DFT results

With PW91, we obtain for MoCo (P-6m2) an average DOS within approximately ±0.2 eV of the Fermi level of 1.091 states/eV per atom, a Fermi velocity averaged over the Fermi surface of 3.631 10⁵ m/s, an electron spin polarization in an energy window around EF of -12.93 % and a largest single-site spin moment (m_max) of 0.463 μB.
With PET-OMat-S+D3(BJ) (machine-learned potential), we obtain for Bi4NO4Br (C2/m) (-4.5% uniaxial strain along [010]) an atomic volume of 18 Å³ per atom.
Calculations on CsSrCl3 (P1) (on the lattice of CsSrBr3) with PBE0@PBE yield a calculated minimum vertical band gap of 6.820 eV.
With DFT-PBE, we obtain for ordered Sn0.5Si0.5O2 (P-3m1) a mass density of 2.613 g cm⁻³, a mean NN distance of 1.741 Å, a unit-cell parameter a of 5.579 Å, a c of 9.939 Å and a mean Sn-site bond distance (CN = 4) of 1.889 Å.
With PBE+U, we obtain for Li5Cr2Fe5O12 (C2) a magnetization M of 0.5 μ_B/atom.
With SevenNet-l3i5 (machine-learned potential), we obtain for ordered Hg0.5Mg0.5S (P3m1) (+2% uniaxial strain along [0001]) a strain energy of 1.892 meV atom⁻¹ and a longitudinal stress in uniaxial tension (+) or compression (−) of 1.227 GPa.
As measured, Mn5B2Si (I4/mcm) has a band gap of 0 eV (metallic, no gap). With DFT-PBEsol, we obtain for Mn5B2Si (I4/mcm) a calculated bandgap energy of 0.0 eV.
With DFT-PBEsol, we obtain for KAgAlF5 (Pmmm) (+1.12% shear strain between [001] and [100]) a mean NN distance of 2.035 Å, a minimum first-shell distance around K of 2.786 Å and a longest K bond length in the first coordination shell of 2.982 Å.
Calculations on Zn2SSe (R3m) with PBE+D3 yield a conduction-band effective mass of 0.14 mₑ.
With B3LYP, we obtain for B2NP (R3m) (+1% biaxial strain in the (0001) plane) a calculated bandgap energy of 2.1 eV.
Calculations on Ga4PBi2Sb (I-42m) (at 2 GPa) with PBE+D3 yield an atomic volume of 27 Å³ per atom.
With GLLB-SC, we obtain for Pb2SbBr (P3m1) (+0.75% biaxial strain in the (0001) plane) a conduction-band effective mass of 0.39 mₑ.
Measurements on InP (F-43m) find a bulk modulus of 71 GPa (from measured elastic constants). With DFT-PBE, we obtain for zinc blende InP (F-43m) a compression modulus of 60 GPa.
Calculations on ZnCdSc4Se8 (C2) with PET-MAD-S 1.6 (machine-learned potential) yield a Hill-averaged shear modulus GH of 9.98 GPa, a Hill Young's modulus EH of 26.62 GPa, a ν_VRH of 0.333, a longitudinal acoustic velocity (polycrystalline average) of 3.138 km/s, a polycrystalline transverse sound velocity of 1.569 km/s and a Debye temperature (elastic) of 170.7 K.
With EAM (force field), we obtain for NiWMoAl (F-43m) (remark: without LO-TO splitting) a highest-frequency Γ mode without LO–TO splitting of 280 cm-1.
Calculations on a two-dimensional crystal of CaZnCl4 with HSE06@PBE yield a conduction band minimum below the vacuum level of 3.4 eV.